Ba2SnPbO6 (space group C2/m) / MACE-MPA-0 (machine-learned potential) / cell volume per atom: 15.5 A^3/atom
chalcostibite-type CuSbSe2 / HSE (remark: doubtful: it includes the strain energy of another functional's geometry) / heat of formation: -0.28 eV atom⁻¹ [lab value: formation enthalpy = -98.4 kJ/mol (at 298 K, by electromotive force measurements)]